Calculated properties

With r2SCAN, we obtain for LaFeGe$_2$O$_7$ in No. 5 a maximum local magnetic moment of 3.88 μB, a magnetization of 0.00 T and a magnetic energy difference ΔE = E$_{other}$ − E$_{FM}$ (lowest-energy other order) of -69 meV per magnetic atom. Calculations on the strontium cerium osmium oxide Sr$_2$CeOsO$_6$ in No. 14 with r2SCAN yield a maximum local magnetic moment of 1.00 μB, a magnetization of 0.00 T and a magnetic energy difference ΔE = E$_{other}$ − E$_{FM}$ (lowest-energy other order) of -2 meV per magnetic atom. With HSE06, we obtain for SrMn$_{15}$TeS$_{15}$ in No. 8 a maximum local magnetic moment of 4.44 μB, a magnetization of 0.10 T and a magnetic energy difference ΔE = E$_{other}$ − E$_{FM}$ (lowest-energy other order) of -60.2 meV per magnetic atom. With r2SCAN+U, we obtain for Sr8Mn7VSe8O48 in P312 (remark: the magnetic order is undecided) a maximum local magnetic moment of 2.59 μB, a magnetization of 0.10 T and a magnetic energy difference ΔE = E$_{other}$ − E$_{FM}$ (lowest-energy other order) of -5 meV per magnetic atom. Calculations on Ba2FeS4 in Pnma with HSE06+D3 yield a maximum local magnetic moment of 3.48 μB, a magnetization of 0.00 T and a magnetic energy difference ΔE = E$_{other}$ − E$_{FM}$ (lowest-energy other order) of -13 meV per magnetic atom. Calculations on the indium vanadium oxide InV$_2$O$_4$ in No. 141 with r2SCAN yield a maximum local magnetic moment of 1.81 μB, a magnetization of 0.00 T, a Fermi-level spin polarization magnitude of 0.00 % and a magnetic energy difference ΔE = E$_{other}$ − E$_{FM}$ (lowest-energy other order) of -75 meV per magnetic atom. Calculations on the tantalum fluoride TaF$_4$ in No. 139 with r2SCAN+D4 yield a maximum local magnetic moment of 0.34 μB, a magnetization of 0.00 T and a magnetic energy difference ΔE = E$_{other}$ − E$_{FM}$ (lowest-energy other order) of -118 meV per magnetic atom. Calculations on GdAg₈Hg₁₅ZnB₇Se₃₂ in P4̄ with r2SCAN (remark: the magnetic order is undecided) yield a maximum local magnetic moment of 7.01 μB, a magnetization of 0.05 T and a magnetic energy difference ΔE = E$_{other}$ − E$_{FM}$ (lowest-energy other order) of 0.0 meV per magnetic atom. Calculations on MnNiAl$_2$ intermetallic in No. 139 with r2SCAN yield a maximum local magnetic moment of 3.03 μB, a magnetization of 0.00 T and a Fermi-level spin polarization magnitude of 0.00 %. When Ni0.5Mn0.5Al (alloy, Pm-3m) is measured, the saturation moment per atom is 0.385 μB (4 K, vibrating sample magnetometry). With r2SCAN, we obtain for the copper rhodium oxide CuRh$_2$O$_4$ in No. 141 a maximum local magnetic moment of 0.43 μB, a magnetization of 0.15 T, a Fermi-level spin polarization magnitude of 94 % and a magnetic energy difference ΔE = E$_{other}$ − E$_{FM}$ (lowest-energy other order) of 11 meV per magnetic atom. When it is measured, the ordered moment is 0.56 μB (for Cu, reduced by quantum fluctuations, at 4 K, by neutron diffraction, on a powder). Calculations on V9Te8 in P3m1 with r2SCAN yield a maximum local magnetic moment of 2.62 μB and a magnetization of 0.15 T. With r2SCAN+U, we obtain for Cr2O5 in Pnma a maximum local magnetic moment of 1.74 μB, a magnetization of 0.00 T, a Fermi-level spin polarization magnitude of 0.00 % and a magnetic energy difference ΔE = E$_{other}$ − E$_{FM}$ (lowest-energy other order) of -5 meV per magnetic atom. With HSE06, we obtain for Ba$_7$Cu$_8$PtSi$_{16}$O$_{48}$ in No. 1 (remark: the magnetic order is undecided) a maximum local magnetic moment of 0.74 μB, a magnetization of 0.00 T and a magnetic energy difference ΔE = E$_{other}$ − E$_{FM}$ (lowest-energy other order) of -2 meV per magnetic atom. With r2SCAN+U, we obtain for Cr$_2$P$_4$O$_{13}$ in No. 14 (remark: the magnetic order is undecided) a maximum local magnetic moment of 2.41 μB, a magnetization of 0.15 T and a magnetic energy difference ΔE = E$_{other}$ − E$_{FM}$ (lowest-energy other order) of 0.0 meV per magnetic atom. Calculations on the copper cobalt germanide Cu$_2$CoGe in No. 59 with r2SCAN yield a maximum local magnetic moment of 1.33 μB, a magnetization of 0.00 T, a Fermi-level spin polarization magnitude of 0.00 % and a magnetic energy difference ΔE = E$_{other}$ − E$_{FM}$ (lowest-energy other order) of -26 meV per magnetic atom. With r2SCAN, we obtain for Mg15NiSi16As32 in P2 a maximum local magnetic moment of 1.23 μB, a magnetization of 0.00 T and a magnetic energy difference ΔE = E$_{other}$ − E$_{FM}$ (lowest-energy other order) of -3 meV per magnetic atom.